First-principles data

Q: What does DFT-r2SCAN give for Ti3Ni5P4 (#6)?
A: The nearest neighbours (Ni–P) is 2.21 Å and the nearest neighbours (Ti–P) is 2.43 Å.

Q: What does r2SCAN+U give for RbIn2NpBr6 (R3)?
A: The electrons per atom (filled shells, Rb 4p) is 6.0, the band centre from the valence band top (filled shells, Rb 4p) is -10.48 eV, the electrons per atom (filled shells, In 5s) is 1.9, the band centre from the valence band top (filled shells, In 5s) is -2.52 eV, the electrons per atom (filled shells, In 5p) is 0.8 and the electrons per atom (filled shells, Np 6d) is 1.7.

Q: What does DFT-r2SCAN give for Y8Zn2Ga (#12)?
A: The formation energy is -0.24 eV/atom.

Q: What does DFT-r2SCAN give for RuBe2 (#194)?
A: The unscreened plasma energy of free electrons is 4.14 eV, the plasmonic quality −ε1/ε2 at 633 nm is 0.24, the sunlight absorbed by an opaque piece is 35 %, the daylight through a 10 nm film is 15 % and the mean interband ε2 from 800 to 2500 nm is 54.

Q: What does DFT-r2SCAN give for Sr2Pd4Ge3Bi (#115)?
A: The theoretical band gap with spin-orbit coupling is 0.00 eV.

Q: What does DFT-HSE06 give for Rb4ZnF6 (#167)?
A: The theoretical band gap is 6.93 eV.

Q: What does DFT-r2SCAN give for CaMg4Zn2 (#166)?
A: The unscreened plasma energy of free electrons is 5.54 eV, the least unscreened plasma energy over polarisations is 4.69 eV, the lowest plasmon is 10.84 eV, the plasmonic quality −ε1/ε2 at 633 nm is 1.2, the sunlight absorbed by an opaque piece is 25 % and the daylight through a 10 nm film is 26 %.

Q: What does r2SCAN+rVV10 give for KY2I7 (#65)?
A: The energy above hull is 127 meV/atom, the cohesive energy is 3.49 eV/atom, the density is 4.11 g/cm³ and the formation energy with spin-orbit coupling is -1.497 eV/atom.

Q: What does r2SCAN+rVV10 give for C16H20Cl2N4O4 (#5)?
A: The volume is 9.6 Å³/atom.
Experimentally, it has a volume of 9.96 Å³/atom (180 K, diffraction).

Q: What does DFT-r2SCAN give for ScFe4Ru (#216)?
A: The absorption of a small sphere in water (400 to 700 nm) is 12 μm²/μm³ and the absorption of a small sphere in water (700 to 1350 nm) is 3.2 μm²/μm³.

Task: estimate the r2SCAN+rVV10 result for Hg3Ta2(SO4)F10 (Fdd2).
Answer: electron density of states mass 4.4 m_e, effective density of conduction states at 300 K 2.3e+20 per cm³, distance to the next conduction band 0.00 eV, hole mass 2.4 m_e, hole density of states mass 4.4 m_e and effective density of valence states at 300 K 2.3e+20 per cm³

Q: What does DFT-r2SCAN give for Sn-119 Moessbauer spectrometry of PdAgSn (#129)?
A: The isomer shift against CaSnO3 or SnO2 (Sn) is 2.05 mm/s, the quadrupole splitting (Sn) is 0.63 mm/s, the field gradient Vzz (Sn) is -7.60 ×10²¹ V/m² and the field gradient's asymmetry (Sn) is 0.00.

Q: What does r2SCAN+rVV10 give for C16H11MnMoO9S2 (P-1)?
A: The energy above hull is 346 meV/atom, the cohesive energy is 5.17 eV/atom and the density is 1.98 g/cm³.

Task: estimate the DFT-r2SCAN result for Er2Cu2In (#127).
Answer: elastic constant (C11) 128 GPa, elastic constant (C12) 60.7 GPa, elastic constant (C13) 63.4 GPa, elastic constant (C33) 109 GPa, elastic constant (C44) 48.2 GPa and elastic constant (C66) 35.6 GPa

Q: What does r2SCAN+U+rVV10 shifted to the HSE06 gap give for Tl2NiAs2O6 (#2)?
A: The refractive index at long wavelengths is 2.08, the electronic permittivity is 4.32, the refractive index at 589 nm is 2.16, the birefringence at long wavelengths is 0.129, the birefringence at 589 nm is 0.178 and the Abbe number is 18.

Q: What does DFT-r2SCAN give for Sr3YZn4 (#123)?
A: The absorption of a small sphere in water (400 to 700 nm) is 29 μm²/μm³ and the absorption of a small sphere in water (700 to 1350 nm) is 7.3 μm²/μm³.

Task: estimate the DFT-r2SCAN result for PdPtAuAl (#99).
Answer: unscreened plasma energy of free electrons 6.91 eV, least unscreened plasma energy over polarisations 6.50 eV, lowest plasmon 22.41 eV, plasmonic quality −ε1/ε2 at 633 nm 0.73, sunlight absorbed by an opaque piece 32 % and daylight through a 10 nm film 34 %

Task: estimate the DFT-r2SCAN result for SrCo2GeAs (#107).
Answer: bulk modulus 69 GPa

Task: estimate the DFT-r2SCAN result for Ca6AgGa (#139).
Answer: bulk modulus 25 GPa

Q: What does r2SCAN+rVV10 give for C16H18ClN3O2 (#2)?
A: The electrons per atom (filled shells, N 2p) is 3.2, the band centre from the valence band top (filled shells, N 2p) is -5.60 eV, the electrons per atom (filled shells, Cl 3p) is 5.7 and the band centre from the valence band top (filled shells, Cl 3p) is -1.73 eV.

Q: What does DFT-r2SCAN give for Ni9CuZn2 (#123)?
A: The mean Bader charge (Ni) is -0.08 e, the mean Bader charge (Cu) is 0.05 e and the mean Bader charge (Zn) is 0.32 e.

Q: What does DFT-r2SCAN give for Sc3Zr2Al (#65)?
A: The permittivity at 633 nm (ε1) is -6.9 and the permittivity at 633 nm (ε2) is 21.

Task: estimate the DFT-r2SCAN result for Li2Cu2ZrS4 (#12).
Answer: mean electron effective mass 0.50 m_e

Task: estimate the DFT-r2SCAN result for Zn3In2Ga4 (#69).
Answer: plasma frequency 8.11 eV, rms Fermi velocity 12.2 ×10⁵ m/s, resistivity times mean free path 9.63 ×10⁻¹⁶ Ω m², lowest plasma frequency 7.87 eV, highest plasma frequency 8.42 eV and resistivity times mean free path along best axis 8.83 ×10⁻¹⁶ Ω m²